{"compound": "fluorite-type barium difluoride", "system": "[001] axis strained uniaxially by -1.2%", "method": "vdW-DF", "computed energy band gap [eV]": 6.58, "observed": "unstrained BaF2 (cubic fluorite, Fm-3m): band gap 11.0 eV"}
{"compound": "InGa2AlAs4", "space_group": "P-4m2, tetragonal", "method": "GW (G0W0 from PBE)", "computed energy band gap [eV]": 1.10}
{"compound": "PbAs2O6", "space_group": "P-31m", "method": "HSE06@PBE", "computed energy band gap [eV]": 3.39}
{"compound": "TaNb", "space_group": "P4/nmm, tetragonal", "method": "DFT-PBE", "computed energy band gap [eV]": 0.00}
{"compound": "tetragonal BaO2", "space_group": "I4/mmm", "system": "-2.4% biaxial strain in the (001) plane", "method": "PBE0@PBE", "computed energy band gap [eV]": 4.78}
{"compound": "silver(I) perrhenate (AgReO4)", "space_group": "I4_1/a, tetragonal", "method": "HSE06@PBE", "computed energy band gap [eV]": 3.77}
{"compound": "MgCN2", "space_group": "R-3m", "system": "+2.4% biaxial strain in the (0001) plane, other dimensions held", "method": "HSE06@PBE", "computed energy band gap [eV]": 5.19}
{"compound": "c-boron nitride", "system": "[110] axis strained uniaxially by +1.2%", "method": "WC", "computed energy band gap [eV]": 4.17, "observed": "unstrained BN (zincblende, F-43m): band gap 6.4 eV (300 K, indirect)"}
{"compound": "ScAl3N4", "space_group": "P3m1", "method": "GW (G0W0 from PBE)", "computed energy band gap [eV]": 4.49}
{"compound": "zinc-blende AlP", "space_group": "F-43m", "method": "hybrid DFT (HSE06)", "computed energy band gap [eV]": 2.37, "observed": "band gap 2.52 eV (0 K, indirect)"}
{"compound": "antifluorite disodium selenide", "space_group": "Fm-3m, cubic", "method": "HSE06@PBE", "computed energy band gap [eV]": 2.93}
{"compound": "NaLi3H4", "space_group": "Pm-3m", "method": "DFT-PBEsol", "computed energy band gap [eV]": 3.25}
{"compound": "HfNiGe", "space_group": "F-43m, cubic", "method": "GW (G0W0 from PBE)", "computed energy band gap [eV]": 1.22}
{"compound": "HfPtSi", "space_group": "F-43m, cubic", "system": "+1.2% (001) biaxial strain", "method": "GW (G0W0 from PBE)", "computed energy band gap [eV]": 1.54}
{"compound": "zinc-blende lead sulphide", "method": "r2SCANh", "computed energy band gap [eV]": 1.31, "observed": "PbS (cubic, Fm-3m): band gap 0.41 eV (298 K)"}
{"compound": "zinc-blende cadmium(II) sulfide", "space_group": "F-43m, cubic", "system": "+0.75% (110) biaxial strain", "method": "HSE06@PBE", "computed energy band gap [eV]": 1.98, "observed": "unstrained CdS (sphalerite, F-43m): band gap 2.4 eV"}
{"compound": "Ga2PSb", "space_group": "P-4m2", "system": "on the lattice of Ga2PAs", "method": "PBE0", "computed energy band gap [eV]": 1.62}
{"compound": "LiI", "space_group": "Fm-3m", "system": "at 1 GPa", "method": "PBE0@PBE", "computed energy band gap [eV]": 6.03, "observed": "LiI (rock salt, Fm-3m) at ambient pressure: band gap 6.1 eV (mostly low-temperature values)"}
{"compound": "ZrPtSi", "space_group": "F-43m, cubic", "method": "DFT-PBEsol", "computed energy band gap [eV]": 1.39}
{"compound": "In2PAs", "space_group": "P-4m2", "method": "HSEsol", "computed energy band gap [eV]": 0.82}
{"compound": "Ti3Mo3Al2", "space_group": "R32, rhombohedral", "method": "DFT (r2SCAN)", "computed energy band gap [eV]": 0.00}
{"compound": "Al2PSb", "space_group": "P3m1, trigonal", "method": "DFT-PBEsol", "computed energy band gap [eV]": 0.23}
{"compound": "yttrium sulfide fluoride (YSF)", "space_group": "R-3m, rhombohedral", "method": "DFT (r2SCAN)", "computed energy band gap [eV]": 3.45}
{"compound": "Au2CuIn", "space_group": "P3m1", "system": "on the lattice of Au2AgIn", "method": "DFT (r2SCAN)", "computed energy band gap [eV]": 0.00}
{"compound": "chalcopyrite lithium gallium ditelluride", "space_group": "I-42d, tetragonal", "method": "hybrid DFT (HSE06)", "computed energy band gap [eV]": 2.52, "observed": "band gap 2.41 eV (chalcopyrite, single crystal, 298 K)"}
{"compound": "GaBP2", "space_group": "P-4m2, tetragonal", "method": "PBEsol0", "computed energy band gap [eV]": 1.66}
{"compound": "wurtzite beryllia", "space_group": "P6_3mc, hexagonal", "method": "HSE06@PBE", "computed energy band gap [eV]": 9.52, "observed": "band gap 10.6 eV (wurtzite)"}
{"compound": "V3NbN4", "space_group": "Pm-3m", "method": "DFT-PBEsol", "computed energy band gap [eV]": 0.00}
{"compound": "hexagonal diamond elemental silicon", "method": "GW (G0W0 from LDA)", "computed energy band gap [eV]": 0.99, "observed": "band gap 1.2 eV (4-layer polytype, optical transmission)"}
{"compound": "potassium fluoride (KF)", "space_group": "Fm-3m, cubic", "system": "at 9 GPa", "method": "GW (G0W0 from PBE)", "computed energy band gap [eV]": 10.82, "observed": "KF (rocksalt, Fm-3m) at ambient pressure: band gap 10.7 eV"}
{"compound": "cubic strontium difluoride", "system": "ε_biax = -2.4% in the (001) plane, all other strains zero", "method": "AM05", "computed energy band gap [eV]": 7.31}
{"compound": "graphite (carbon)", "space_group": "P6_3/mmc, hexagonal", "system": "at 4 GPa", "method": "HSEsol", "computed energy band gap [eV]": 0.00, "observed": "C (graphite, P63/mmc) at ambient pressure: band gap 0.0 eV (0 K)"}